1. IrAg2Zn5 in C2/m, neutral Ag-on-Ir antisite, 32-atom cell: r2SCAN+SOC near-Fermi-level density of states (DOS, window half-width ≈ 0.4 eV) 0.277 states/eV per atom
2. In3Sc4N7 in No. 44, carbon replacing nitrogen (site 3 of 7), 1/14 substitution: DFT-HSE06 (remark: doubtful) net μ_spin per cell 0.500 μ_B, highest spin moment of any atom 0.128 μ_B
3. spinel nickel germanate, gold replacing germanium, 1/4 substitution: r2SCAN+rVV10 (remark: doubtful) net μ_spin per cell 13 μ_B, highest spin moment of any atom 1.566 μ_B
4. BiSnTi4N2(11-20) surface in No. 187, 4.8 Å thick layer: AM05 (remark: doubtful: it includes the strain energy of another functional's geometry) surface formation energy 1.6 J/m^2
5. Hf2AsP(11-20) surface in No. 194, 7.4 Å thick layer: DFT-HSE06 (remark: doubtful: it includes the strain energy of another functional's geometry) surface formation energy 1.8 J/m^2
6. InNi2Mg(10-10) surface in No. 194, 7.4 Å thick layer: r2SCAN+rVV10 work function Φ 4.5 eV
7. AuYO2(10-10) surface in No. 166, 10.2 Å thick layer: SG4 work function Φ 4.4 eV
8. Fe3As(10-10) surface in No. 194, 13.0 Å thick layer: DFT-r2SCAN near-Fermi-level density of states (DOS, window half-width ≈ 0.2 eV) 0.545 states/eV per atom, spin polarization near the Fermi level -30.73 %, highest spin moment of any atom 2.899 μ_B
9. AuRhSrBa3 in No. 25: PET-OMat-S (machine-learned potential) highest Γ-point phonon frequency of the simulation cell 117.5 cm^-1
10. β-CrRbCl3(100) surface, 18.0 Å thick layer: DFT-r2SCAN (remark: not the ground state) E_vac − E_VBM 3.8 eV
11. Fe2GdB2 in No. 139: DFT-HSE06 near-Fermi-level density of states (DOS, window half-width ≈ 0.2 eV) 0.313 states/eV per atom, spin polarization near the Fermi level -28.17 %, highest spin moment of any atom 7.088 μ_B
12. Cu2CaO2 in No. 141, cobalt replacing copper, 25% Co-doped: DFT-r2SCAN c-axis length 9.115 Å, average distance from the impurity site to the 2 nearest atoms 1.832 Å, relative change in volume per atom 5.682 %
13. scandium monogermanide (ScGe) in No. 63, arsenic replacing germanium, 12.5% As-doped: DFT (LDA) near-Fermi-level density of states (DOS, window half-width ≈ 0.4 eV) 0.497 states/eV per atom
14. hexagonal close-packed lithium: HSE03 mean atomic volume 21 Å3/atom [expt.: volume 21.34 Å³/atom (78 K, diffraction)]
15. Ru2MgGe2 in No. 127, iron replacing ruthenium, 1/12 substitution: DFT-r2SCAN lattice parameter along the a axis 7.105 Å, c-axis length 2.916 Å, average distance from the impurity site to the 6 nearest atoms 2.470 Å, relative change in volume per atom -0.894 %
16. antiperovskite SnCa3O in No. 221, arsenic replacing tin, 1/8 substitution: vdW-DF-cx (remark: doubtful) substitution energy E_sub -0.3 eV